Simulation summary

ordered Hg<sub>0.5</sub>Zn<sub>0.5</sub>Se<sub>0.5</sub>Te<sub>0.5</sub> (space group Amm2); PBE; density of states within about 0.2 eV of the Fermi level: 0.207 states/eV per atom; mean Fermi velocity: 8.003 10⁵ m/s
CoCu (space group Pm-3m), at 10 GPa; PBEsol; density of states within about 0.2 eV of the Fermi level: 0.785 states/eV per atom; mean Fermi velocity: 3.467 10⁵ m/s; spin polarisation near the Fermi level: -71.45 %; largest spin moment on one atom: 1.368 μB; enthalpy relative to the Cmmm structure: 68.97 meV/atom
CdSnSe<sub>2</sub> (space group P-6m2), at 1.5 GPa; r2SCAN; density of states within about 0.2 eV of the Fermi level: 0.252 states/eV per atom
NiCu<sub>3</sub> (space group Cmmm); PBEsol; density of states within about 0.2 eV of the Fermi level: 0.522 states/eV per atom; mean Fermi velocity: 4.754 10⁵ m/s
D019 MoRh<sub>3</sub>; RPBE; density of states within about 0.2 eV of the Fermi level: 0.848 states/eV per atom
fct CoPt; r2SCAN; density of states within about 0.2 eV of the Fermi level: 0.735 states/eV per atom; mean Fermi velocity: 4.696 10⁵ m/s; spin polarisation near the Fermi level: -59.57 %; largest spin moment on one atom: 2.140 μB; vs experimental value: ordered moment 1.7 μB (for Co, on a powder)
V<sub>2</sub>S<sub>5</sub> (space group Cmmm); r2SCAN; density of states within about 0.2 eV of the Fermi level: 0.415 states/eV per atom; spin polarisation near the Fermi level: 39.07 %; largest spin moment on one atom: 1.066 μB
PdS<sub>2</sub> (space group P-3m1); optB88-vdW; density of states within about 0.2 eV of the Fermi level: 0.325 states/eV per atom; mean Fermi velocity: 4.235 10⁵ m/s
MgFeO<sub>3</sub> (space group R-3), +3% biaxial strain parallel to (0001); PBE; density of states within about 0.2 eV of the Fermi level: 0.602 states/eV per atom; spin polarisation near the Fermi level: -100 %; largest spin moment on one atom: 1.724 μB; energy relative to the unstrained cell: 18.02 meV/atom; mean in-plane stress, positive in tension: 9.853 GPa
stannite Cu2MnSnSe4 (space group I-42m), +1.8% shear strain between [001] and [100]; r2SCAN; density of states within about 0.2 eV of the Fermi level: 0.099 states/eV per atom; spin polarisation near the Fermi level: 10.91 %; largest spin moment on one atom: 4.159 μB
B5N3As2 (space group Imm2); r2SCAN; density of states within about 0.2 eV of the Fermi level: 0.025 states/eV per atom
ThRu<sub>2</sub> (space group Fd-3m), +2% biaxial strain parallel to (001); r2SCAN (remark: doubtful: the average over energy may be far from the value at the Fermi level itself, and can even change the other way); density of states within about 0.2 eV of the Fermi level: 1.161 states/eV per atom
TiTaO<sub>4</sub> (space group P-4m2), at 4 GPa; PBEsol; density of states within about 0.2 eV of the Fermi level: 0.739 states/eV per atom; spin polarisation near the Fermi level: 80.80 %; largest spin moment on one atom: 0.661 μB
TiRuPb (space group P-62m), at 2 GPa; SCAN; density of states within about 0.2 eV of the Fermi level: 0.596 states/eV per atom
ordered Hf<sub>0.6</sub>Zr<sub>0.4</sub>N (space group C2/m); PBEsol; density of states within about 0.2 eV of the Fermi level: 0.329 states/eV per atom
Ca2CdGe (space group Fmmm), +2% uniaxial strain along [001]; PBE; density of states within about 0.2 eV of the Fermi level: 0.347 states/eV per atom; energy relative to the unstrained cell: 1.541 meV/atom; uniaxial stress, positive in tension: 1.101 GPa
La<sub>2</sub>Pt<sub>3</sub>Pd<sub>3</sub> (space group P-4m2), +2% biaxial strain in (100), no Poisson relaxation; LDA (remark: doubtful); density of states within about 0.2 eV of the Fermi level: 0.490 states/eV per atom
PdTe<sub>2</sub> (space group P-3m1); r2SCAN; density of states within about 0.2 eV of the Fermi level: 0.455 states/eV per atom
MgPb (space group P6<sub>3</sub>/mmc); PBE; density of states within about 0.2 eV of the Fermi level: 0.525 states/eV per atom; mean Fermi velocity: 8.044 10⁵ m/s
Au<sub>2</sub>Sn<sub>5</sub> (space group I4/mmm), at 8 GPa; LDA; density of states within about 0.2 eV of the Fermi level: 0.478 states/eV per atom
YCBr, 2D slab; r2SCAN; density of states within about 0.2 eV of the Fermi level: 0.259 states/eV per atom
1T-TiSe<sub>2</sub> (space group P-3m1); PBE+D3(BJ); density of states within about 0.2 eV of the Fermi level: 0.313 states/eV per atom; mean Fermi velocity: 4.193 10⁵ m/s
InB3N2P2 (space group P3m1); LDA; density of states within about 0.2 eV of the Fermi level: 0.220 states/eV per atom
Ir<sub>2</sub>PtNiSi<sub>4</sub> (space group Pm), +2.4% strain applied along the [100] axis; PBE; density of states within about 0.2 eV of the Fermi level: 0.284 states/eV per atom; energy relative to the unstrained cell: 6.634 meV/atom; uniaxial stress, positive in tension: 5.768 GPa